DFT results

| Formula | Symmetry | System | experimental value | Method | Result |
|---|---|---|---|---|---|
| Ga8SnGeSb4Te2 | P-42m | neutral Ga vacancy | - | r2SCAN+rVV10 | total magnetic moment change ΔM upon vacancy formation 0.00 μ_B |
| orthorhombic Y2TiO5 | Pnma | interstitial Zn | - | the study of a defect (r2SCAN, against HSE06's band edges) | defect formation energy at mid-gap under the most favorable growth conditions 1.04 eV; interstitial formation energy at mid-gap (elemental reference) 1.04 eV |
| In$_2$Pd$_3$Sr | P6/mmm | neutral palladium monovacancy | - | DFT (r2SCAN) | total magnetic moment change ΔM upon vacancy formation 0.00 μ_B |
| Zr$_3$Sc (111) | Pm-3m | slab: large | - | DFT (r2SCAN) | energy of hydrogen adsorption with the regularized-restored SCAN (r²SCAN) functional -1.19 eV |
| orthorhombic SiS2 | Ibam | - | volume = 24.65 Å³/atom (diffraction) | DFT (r2SCAN) | mean atomic volume 26.6 Å³/atom |
| La4Mg3Ag10 | Cmce | - | - | DFT (r2SCAN) | theoretical density 7.35 g/cm^3; formation energy with respect to competing phases -4 meV/atom; E$_{coh}$ per atom 3.20 eV/atom; D(E$_F$) 0.60 per eV per atom |
| Ni$_3$Co$_3$Fe (21-30) | P6$_3$/m | - | - | DFT (r2SCAN) | E$_{vac}$ − E$_F$ 4.71 eV |
| tetragonal Cu2TmGe2 | I4/mmm | - | - | DFT (r2SCAN) | rigidity modulus 60 GPa; Young's modulus (Y) 154 GPa |
| ZnHf | Pm-3m | - | - | r2SCAN+rVV10 | rigidity modulus 57 GPa; Young's modulus (Y) 150 GPa |
| GaRuMo$_6$ | Pm-3 | - | - | DFT (r2SCAN) | maximum on-site magnetic moment 0.43 μ_B; J$_s$ 0.10 T; magnitude of the spin polarization at the Fermi level 6 %; energy advantage of parallel spin alignment over the best alternative arrangement 16 meV per magnetic atom |
| Sc$_3$BiTe$_2$ | R-3m | - | - | r2SCAN+rVV10 | rigidity modulus 39 GPa; Young's modulus (Y) 99 GPa |
| Ru$_{11}$AuO$_{48}$ | P1 | - | - | hybrid DFT (HSE06) | calculated E$_{gap}$ 2.02 eV |
| SnSrTeO$_6$ | P312 | - | - | DFT (r2SCAN) | bulk modulus 99 GPa |
| orthorhombic magnesium silicon nitride | - | - | - | DD-r2SCANH | smallest vertical gap relative to the band gap E$_g$, both from DD-r2SCANH 0.45 eV |
| cadmium hexafluorozirconate | R-3 | spin-unpolarized | - | r2SCAN+rVV10 | theoretical density 4.40 g/cm^3; E$_{coh}$ per atom 5.03 eV/atom |
| Zn$_4$Pt$_2$Ca | P4$_2$/mnm | - | - | DFT (r2SCAN) | mean atomic volume 16.9 Å³/atom |
| Ti3P-type Nb$_3$Si | P4$_2$/n | interstitial chlorine atom | - | DFT (r2SCAN) | Cl–host binding energy for a single guest atom -1.93 eV; excess volume of the cell with one added Cl atom over the pristine cell 16.2 Å^3; change in total magnetic moment of the cell on adding one Cl atom 0.00 μ_B |
| SnY$_{24}$La$_7$O$_{48}$ | R-3 | - | - | hybrid DFT (HSE06) | ΔE$_f$ -3.57 eV/atom |
| glaserite-type Ru$_2$NaRb$_3$O$_8$ | - | neutral oxygen monovacancy | - | DFT (r2SCAN) | total magnetic moment change ΔM upon vacancy formation 0.00 μ_B |
| LiLaBi2 | P4/nmm | (112) surface | - | r2SCAN+rVV10 | surface energy 0.82 J/m^2 |
| half-Heusler PtMgSb | - | - | - | r2SCAN+rVV10 | theoretical density 9.19 g/cm^3; formation energy with respect to competing phases -92 meV/atom; E$_{coh}$ per atom 4.34 eV/atom; D(E$_F$) 0.40 per eV per atom |
| MnZn$_7$Cd$_{16}$Mg$_8$Se$_{32}$ | I-4 | - | - | r2SCAN+rVV10 | bulk modulus 56 GPa |
| Bi$_2$Fe | I4/mcm | - | - | DFT (r2SCAN) | net magnetic moment μ 0.00 μ_B/atom |
| Zn$_5$Ca$_2$Si | Amm2 | - | - | DFT (r2SCAN) | ΔE$_f$ -0.31 eV/atom |